rev-vdW-DF2 run on NbTiN2 in P4/mmm finished: cell volume per atom = 10.2 Å³ per atom
DFT-PBE run on Ho3Ni2P6 in I4/mmm finished: a-axis lattice constant = 3.882 angstrom, c = 26.68 angstrom
rigid-ion Morse (force field) run on LiNbO3-type MgSiO3, uniaxially strained by -0.8% along [1-100] finished: cell volume per atom = 8.9 Å³ per atom [experiment: unstrained MgSiO3 (Pbca): volume = 10.40 Å³/atom (diffraction)]
SevenNet-0 (machine-learned potential) run on NaAgSn in P63/mmc finished: minimum optical phonon frequency ω_min at the Γ point (imaginary modes negative) = 31.82 1/cm
DFT-PBEsol run on A15 V3Ge in Pm-3n finished: D(E) averaged from about 0.2 eV below to about 0.2 eV above EF = 1.544 states/eV per atom
DFT (r2SCAN) run on NiPt in Pm-3m, under 1.5 GPa finished: D(E) averaged from about 0.2 eV below to about 0.2 eV above EF = 1.412 states/eV per atom, Fermi velocity averaged over the Fermi surface = 3.731 10⁵ m/s
DFT (r2SCAN) run on C, nanosheet, uniaxially strained in-plane by -2%, normal to a shortest lattice vector (remark: doubtful: the k-mesh, or the interpolation on it, may be too coarse) finished: energy relative to the unstrained structure = 12.10 meV per atom, in-plane uniaxial stress (+ tensile, − compressive) = -7.267 N/m
PBE+D3 run on InGaSSe in P-6m2, uniaxially strained by -1% along [1-100] finished: energy relative to the unstrained structure = 0.633 meV per atom, uniaxial stress (tension positive) = -0.706 GPa
DFT-PBEsol run on Hg6SSe5 in R3 finished: shear modulus (VRH average) = 14.09 GPa, modulus of elasticity (Hill average) = 38.74 GPa, elastic stiffness constant C11 = 71.75 GPa, elastic stiffness constant C12 = 45.72 GPa, elastic stiffness constant C13 = 36.95 GPa, elastic stiffness constant C33 = 82.88 GPa
MACE-MPA-0 (machine-learned potential) run on HfZr2SiO8 in Amm2 finished: cell volume per atom = 11.2 Å³ per atom
hybrid DFT (HSE06) run on SnPt3Se8, nanosheet finished: electron affinity = 4.37 eV
DFT-PBE run on Ga2AlSb3 in P3m1 finished: hole effective mass mh* harmonically averaged over directions = 0.058 m_e